According to r²SCAN+rVV10, ZrPtSe4 [P-3m1, trigonal] has an atomic volume of 24 Å^3/atom.
According to MS2, SiGe [C2/c, monoclinic] (pressurized to 1 GPa) (remark: doubtful) has an effective mass of electrons of 0.26 m0.
According to DFT-LDA, CaHfNi2C2 [P-4m2, tetragonal] (biaxial ε∥ = -3%, (001) plane) has a density of states within about 0.2 eV of the Fermi energy of 0.371 states/eV per atom, an E(ε) − E(0) of 34.85 meV per atom and an average of the two in-plane principal stresses (tension taken as positive) of -14.23 GPa.
At the DFT (PBEsol) level, zircon-type ScPO4 (under uniaxial strain of -1.5% in the [110] direction) shows a lattice parameter along the a axis of 6.565 Å, a unit-cell edge length c of 5.798 Å, a mass per unit volume of 3.720 g/cm^3, a ⟨dNN⟩ of 1.644 Å, a d_min(O–first shell) of 1.544 Å and a longest O bond length in the first coordination shell of 1.544 Å. Experiment gives unstrained ScPO4 (I41/amd) a = 6.573, c = 5.792 Å (powder X-ray diffraction). Experiment gives unstrained ScPO4 (pretulite, I41/amd) a density of 3.71 g/cm³ (calculated from X-ray cell).
According to DFT (PBE), CsRbZrF6 [P-3m1, trigonal] (P-3m1 ordered phase, 0% dissimilar pairs) has an atomic volume of 20 Å^3/atom.
At the DFT (PBEsol) level, W2MoGeSi5 [Cm, monoclinic] (biaxial ε∥ = +2%, (100) plane) shows an atomic volume of 14 Å^3/atom.
At the optB88-vdW level, HfTaC2 [R-3m, rhombohedral] shows a density of states within about 0.2 eV of the Fermi energy of 0.281 states/eV per atom and an average Fermi velocity of 7.388 10⁵ m/s.
At the GW (G0W0@PBE) level, polar orthorhombic ZrO2 shows a computed band gap Eg of 5.4 eV. In experiments on ZrO2 (phase not stated), the band gap is 5.7 eV (approximate).
At the PET-OMAD-S (machine-learned potential) level, CoAuSi4 [R-3m, rhombohedral] (biaxial ε∥ = +1.6%, (10-10) plane) shows an atomic volume of 15 Å^3/atom.
At the DFT-LDA level, HfMn2 [P63/mmc] (-2% biaxial strain in the (11-20) plane) shows a strain along the (11-20) plane normal of 2.724 %.
According to r²SCAN+rVV10, NaLuTi2O6 [Amm2, orthorhombic] (pressurized to 5 GPa) (remark: doubtful: the k-points may have missed a band edge, or a crossing of bands) has an effective mass of electrons of 1.54 m0.
At the LAK level, GaAl2B3Sb6 [P3m1] shows an atomic volume of 25 Å^3/atom.